{"compound": "tetragonal CH4N2Se", "space_group": "P4/nmm", "system": "pressure: 0.5 GPa", "method": "HSE06+D3", "average volume per atom [Å³ per atom]": 12}
{"compound": "Ta2Co3NiSi4", "space_group": "P-4m2", "method": "r2SCAN meta-GGA", "heat of formation [eV atom⁻¹]": -0.5}
{"compound": "cubic AlFe2Si", "space_group": "Fm-3m", "method": "RPA@PBEsol", "remark": "doubtful: it includes the strain energy of another functional's geometry", "heat of formation [eV atom⁻¹]": -0.3}
{"compound": "Si3GeC2", "space_group": "Cmc21", "system": "-0.5% uniaxial strain along [100]", "method": "DFT (PBEsol)", "average volume per atom [Å³ per atom]": 13}
{"compound": "CaCu2O3", "space_group": "Pmmn", "system": "-1% biaxial strain in the (001) plane", "method": "DFT (PBEsol)", "average volume per atom [Å³ per atom]": 12}
{"compound": "trigonal Fe2In", "space_group": "P-3m1", "method": "DFT-LDA", "net magnetization [μB/atom]": 1.4}
{"compound": "Ga2Al4N3As3", "space_group": "Cm", "system": "+2% uniaxial strain along [010], other dimensions held", "method": "DFT (PBEsol)", "theoretical electronic band gap [eV]": 0.0}
{"compound": "orthorhombic BaNiO5Yb2", "space_group": "Immm", "system": "+1.5% axial strain in the [001] direction", "method": "r2SCAN meta-GGA", "average volume per atom [Å³ per atom]": 13, "experiment": "unstrained BaNiO5Yb2 (Immm): volume 13.11 Å³/atom (diffraction)"}